Simulation summary

Ga4GeS4 (Pa-3) by DFT-r2SCAN → formation energy -0.68 eV/atom
PbZr2C MAX phase by DFT-r2SCAN → formation energy -0.79 eV/atom
HgCdBe2S4 (I-42m) by r2SCAN+rVV10 → formation energy -0.78 eV/atom
CaAgIn4 (Cmcm) by DFT-PBEsol → formation energy -0.28 eV/atom
ordered Sr0.5Ca0.5Si2 (No. 164) by DFT-r2SCAN → formation energy -0.41 eV/atom
AsPO5 (No. 19) by DFT-HSE06 → formation energy -1.66 eV/atom
mercury polonide (No. 225) by r2SCAN+rVV10 → formation energy 0.01 eV/atom
Co3ThB2 (No. 191), non-spin-polarized by DFT-r2SCAN → formation energy -0.36 eV/atom
yttrium dititanate (No. 14) by DFT-r2SCAN → formation energy -3.60 eV/atom; vs measured: Y2Ti2O7 (Fd-3m): formation enthalpy -3870 kJ/mol, or -3.65 eV/atom (powder, 298.15 K, oxide melt solution calorimetry)
CuAlOSe (P4/nmm) by DFT-r2SCAN → formation energy -1.22 eV/atom
BiAuNa2 (No. 63) by DFT-r2SCAN → formation energy -0.45 eV/atom
YScSe3 (Pnma) by r2SCAN+rVV10 → formation energy -2.08 eV/atom
sulvanite Cu3NbS4 (P-43m) by DFT-r2SCAN → formation energy -0.72 eV/atom
BiCuSr (No. 194) by DFT-PBEsol → formation energy -0.54 eV/atom
La4GeSbTe2 (No. 10) by DFT-PBEsol → formation energy -1.37 eV/atom
YMn2Pd9 (P4/mmm) by DFT-r2SCAN → formation energy -0.52 eV/atom
Ti2SnO6 (P-31m) by DFT-r2SCAN → formation energy -2.79 eV/atom
Γ phase (Zn9Fe4) by DFT-r2SCAN → formation energy -0.03 eV/atom
Cd3Au2Ba (No. 191) by DFT-r2SCAN → formation energy -0.45 eV/atom
caesium ozonide (No. 14) by DFT-HSE06 → formation energy -0.56 eV/atom
ZrScN2 (No. 123) by DFT-r2SCAN → formation energy -2.11 eV/atom
MgZr(BO3)2 (R-3) by DFT-r2SCAN → formation energy -3.04 eV/atom
AgV2O6 (P-1) by DFT-r2SCAN → formation energy -1.99 eV/atom
GaCu2BS4 (No. 82) by r2SCAN+rVV10 → formation energy -0.58 eV/atom